Task: estimate the r²SCAN result for Ag14ZnAl (Amm2).
Answer: mean atomic volume 17.0 A^3/atom

Q: What does r²SCAN+rVV10 give for Br6Li2Pu (P-31m, no. 162)?
A: The minimum Li–Br interatomic distance is 2.74 Å and the minimum Pu–Br interatomic distance is 2.76 Å.

Q: What does r²SCAN give for CaCoMnSi2 (I-4m2, no. 119)?
A: The unscreened Drude plasma energy is 3.29 eV, the lowest bare plasma energy over all polarisations is 3.21 eV, the lowest plasmon energy is 16.74 eV, the solar absorptance αs (opaque) is 50 %, the T_vis of a 10 nm film is 28 % and the hyperbolic bandwidth is 0.00 eV.

Q: What does r²SCAN give for Al2La3Si2 (Immm, no. 71)?
A: The bulk modulus B0 is 68 GPa.

Q: What does r²SCAN+U give for SrMnF4 (I41/a)?
A: The electron density-of-states effective mass is 0.55 mₑ, the effective density of states in the conduction band at 300 K is 1e+19 per cm³, the E(next same-spin CB) − E(lowest CB) is 1.41 eV, the valence-band hole effective mass is 27 mₑ, the hole density-of-states effective mass is 15 mₑ and the effective density of states in the valence band at 300 K is 1.4e+21 per cm³.

Q: What does r²SCAN+rVV10 give for As2La6P3Se (C2/m, no. 12)?
A: The ε″ (interband, 3 eV) is 7.2 and the ε″ (interband, 5 eV) is 7.8.

Q: What does r²SCAN give for CuNi3 (I4/mmm, no. 139)?
A: The average net Bader charge per Ni atom is -0.01 e and the average net Bader charge per Cu atom is 0.03 e.

Q: What does r²SCAN+rVV10 give for CsSCN (Pnma)?
A: The B/G is 2.76, the longitudinal wave velocity is 2.80 km s⁻¹, the shear wave velocity is 1.39 km s⁻¹, the average sound velocity is 1.56 km s⁻¹, the TD is 157 K and the κ_min is 0.36 W m-1 K-1.
When CsSCN (Pnma) is measured, the Debye temperature is 132 K (from elastic constants, from room-temperature ultrasonic elastic constants).

Task: estimate the r²SCAN result for Y3Cu6Ga5 (Immm).
Answer: worst-axis ρ0λ 18.7 ×10⁻¹⁶ Ω m²

Q: What does r²SCAN give for La6Ir3Sb (P21/m)?
A: The E_f is -0.89 eV per atom.

Task: estimate the r²SCAN+U shifted to the HSE06 gap result for Cs2MnF6 (Fm-3m).
Answer: refractive index n (λ → ∞) 1.53, electronic contribution to the dielectric constant 2.34, real refractive index (589 nm) 1.54, Abbe coefficient 49, direct optical absorption onset E_onset at 1 μm⁻¹ 6.29 eV and computed absorption onset energy minus bandgap 0.72 eV

Q: What does HSE06 give for Br4Cs2O2U (P2_1/c, no. 14)?
A: The computed band gap Eg is 3.45 eV.

Q: What does r²SCAN give for BaSn2Y (P4/mmm, no. 123)?
A: The bare plasma frequency ωpl is 3.36 eV, the r.m.s. Fermi speed is 5.41 ×10⁵ m/s, the product of electrical resistivity ρ and carrier mean free path λ is 27.5 ×10⁻¹⁶ Ω m², the lowest free-carrier plasma energy is 3.11 eV, the maximum plasma energy ħω_p is 3.49 eV and the resistivity × MFP along the best axis is 27.3 ×10⁻¹⁶ Ω m².

Task: estimate the HSE06 result for CrO6TaZr (P4_2nm, no. 102).
Answer: computed band gap Eg 4.04 eV

Q: What does r²SCAN give for Cu3Ru6Sb8 (P-3m1, no. 164)?
A: The μ_0M_s is 0.018 T and the spin polarisation at the Fermi level is 31 %.

Task: estimate the r²SCAN result for Mg6RhGa2 (P-62m).
Answer: average net Bader charge per Mg atom 1.46 e, average net Bader charge per Rh atom -3.94 e and average net Bader charge per Ga atom -2.41 e

Q: What does r²SCAN give for NbSnV2 (P4/mmm, no. 123)?
A: The tin 5p occupation number per atom is 3.1 and the tin 5p band centre (filled states only, Fermi level at zero) is -3.71 eV.

Q: What does r²SCAN+rVV10 give for NiS3SbTl (P2_1/m, no. 11)?
A: The Ni spin moment magnitude (with SOC) is 0.97 μB.

Q: What does r²SCAN give for B4O12SrY3 (R32, no. 155)?
A: The mean atomic volume is 12.9 A^3/atom.

Task: estimate the r²SCAN result for BaSr3Au (Pm-3m).
Answer: reflection dip wavelength λ_dip 440 nm and reflectance at the dip 47 %

Task: estimate the r²SCAN result for ZrAu3Al2 (P63/mmc).
Answer: real dielectric function ε1(633 nm) -2.7 and imaginary part of the dielectric function at 633 nm 18

Task: estimate the r²SCAN+rVV10 result for Ge2Se5Sr2 (P2_1/c, no. 14).
Answer: electron density-of-states effective mass 0.57 mₑ, effective density of states in the conduction band at 300 K 1.1e+19 per cm³, energy offset of the second conduction band from the first 0.25 eV, valence-band hole effective mass 1.4 mₑ, hole density-of-states effective mass 1.9 mₑ and effective density of states in the valence band at 300 K 6.8e+19 per cm³

Q: What does r²SCAN+rVV10 give for F2OSn (Pca2_1, no. 29)?
A: The principal component of the electric field gradient at the tin site is -15.1 ×10²¹ V/m², the ηQ(Sn) is 0.46, the principal component of the electric field gradient at the oxygen site is -11.2 ×10²¹ V/m², the ηQ(O) is 0.18, the abs(CQ) for O is 6.92 MHz and the highest O NQR frequency is 2.06 MHz.

Q: What does r²SCAN give for CaCu5-type LaCu5 (P6/mmm)?
A: The real dielectric function ε1(633 nm) is -5.7 and the imaginary part of the dielectric function at 633 nm is 8.3.

Task: estimate the r²SCAN+rVV10 result for Cd2P3Ra2 (C2/m, no. 12).
Answer: computed smallest direct gap including spin–orbit coupling (SOC) 0.45 eV

Task: estimate the r²SCAN result for HfPdPt (I4mm, no. 107).
Answer: average net Bader charge per Hf atom 1.87 e, average net Bader charge per Pd atom -0.70 e and average net Bader charge per Pt atom -1.17 e

Q: What does r²SCAN give for Ge2Mn3Ni7 (I4/mmm, no. 139)?
A: The shear elastic modulus is 75.3 GPa, the Young's modulus E is 198 GPa, the Poisson's ratio is 0.31, the ρ is 8.46 g/cm^3, the bulk modulus under hydrostatic loading is 174 GPa and the universal anisotropic index is 1.3.

Q: What does r²SCAN+rVV10 give for IInS (P2_1/c, no. 14)?
A: The E_f is -0.68 eV per atom.

Task: estimate the r²SCAN+U result for K3MnO4 (P2_13, no. 198).
Answer: ΔE_hull 19 meV per atom and ρ 2.84 g/cm^3
In the lab, K3MnO4 (phase not stated) shows a density of 2.78 g/cm³.

Q: What does r²SCAN+U+rVV10 shifted to the HSE06 gap give for C5H18N2O21Se6V3 (P1, no. 1)?
A: The direct optical absorption onset E_onset at 1 μm⁻¹ is 5.15 eV, the computed absorption onset energy minus bandgap is 1.27 eV, the direct optical absorption onset E_onset at 10 μm⁻¹ is 6.14 eV, the absorption coefficient at 589 nm from direct transitions is 0.00 per μm and the maximum theoretical PV efficiency for a 0.5-micrometer-thick absorber (direct absorption only) is 0.0 %.

Task: estimate the HSE06 result for CaO6PbTi2 (Amm2, no. 38).
Answer: computed min. direct gap 3.71 eV, computed SOC-corrected band gap 3.69 eV and computed smallest direct gap including spin–orbit coupling (SOC) 3.69 eV

Task: estimate the r²SCAN result for ordered Li2Ge1.5Si0.5O5 (P1, no. 1).
Answer: ΔE_hull 17 meV per atom, cohesive energy Ec 5.05 eV per atom and ρ 3.23 g/cm^3
Measurements on Li2Ge1.5Si0.5O5 (alloy, orthorhombic, Aem2) find a density of 3.27 g/cm³ (single crystal, X-ray density).